DFT results

iseite (Mn₂Mo₃O₈), on the r2SCAN+U structure by LC-ωPBE -> calculated Eg (direct) 8.03 eV
c-BAs, on the r2SCAN structure by evGW0 -> calculated Eg (direct) 4.37 eV [expt.: smallest direct gap = 4.12 eV (zinc blende, 300 K, spectroscopic ellipsometry)]
rhombohedral Cs1 Ge1 I3 (R3m, rhombohedral), on the r2SCAN+rVV10 structure by G0W0 from HSE06 -> calculated Eg (direct) 1.52 eV [expt.: band gap = 1.6 eV]
monoclinic Al1 Ca2 Nb1 O6 (P2₁/c, monoclinic) by LDA -> calculated Eg (direct) 3.75 eV
Na3As-type Na₃Sb by vdW-DF3-opt2 -> calculated Eg (direct) 0.43 eV [expt.: band gap = 1.1 eV (hexagonal, Na3As type, n-type)]
tetragonal Pd1 Se1 (P4₂/mbc, tetragonal) by PBE+D3 -> calculated Eg (direct) 0.33 eV
cyanospinel K₂Hg(CN)₄ by r²SCAN0 -> calculated Eg (direct) 8.64 eV
rhombohedral Bi2 Mn1 Te4 (R3̄m, rhombohedral) by PBE+D3 (remark: D3 may have made this false) -> calculated Eg (direct) 0.48 eV [expt.: band gap = 0.17 eV (single crystal, 30 K, infrared interband onset)]
monoclinic K1 S4 Si1 Yb1 (P2₁, monoclinic) by B3LYP -> calculated Eg (direct) 1.80 eV
beta-NaFeO2-type LiInS₂, on the r2SCAN structure by CAM-B3LYP -> calculated Eg (direct) 6.01 eV [expt.: band gap = 3.56 eV (295 K, optical transmittance)]
tetragonal TlS (I4/mcm, tetragonal), on the r2SCAN+rVV10 structure by evGW0 -> calculated Eg (direct) 1.90 eV [expt.: TlS (TlS II, α-NaFeO2 type, R-3m): optical gap = 1.0 eV (298 K, metastable high-pressure phase, measured at ambient pressure; approximate, ±0.1 eV, optical absorption)]
orthorhombic K1 Nb3 O8 (Cmcm, orthorhombic), on the r2SCAN structure by evGW0 -> calculated Eg (direct) 5.10 eV
AsSeI (P21/c), on the r2SCAN+rVV10 structure by G0W0 from PBE -> calculated Eg (direct) 2.12 eV
low-BaSi₂O₅ by PBEsol -> calculated Eg (direct) 5.00 eV
monoclinic In2 Na2 S6 Si1 (Cc, monoclinic) by HSEsol -> calculated Eg (direct) 3.48 eV [expt.: band gap = 3.27 eV (monoclinic)]
YCl3 (C2/m) by BLYP (remark: it relaxed far from the starting structure) -> calculated Eg (direct) 5.08 eV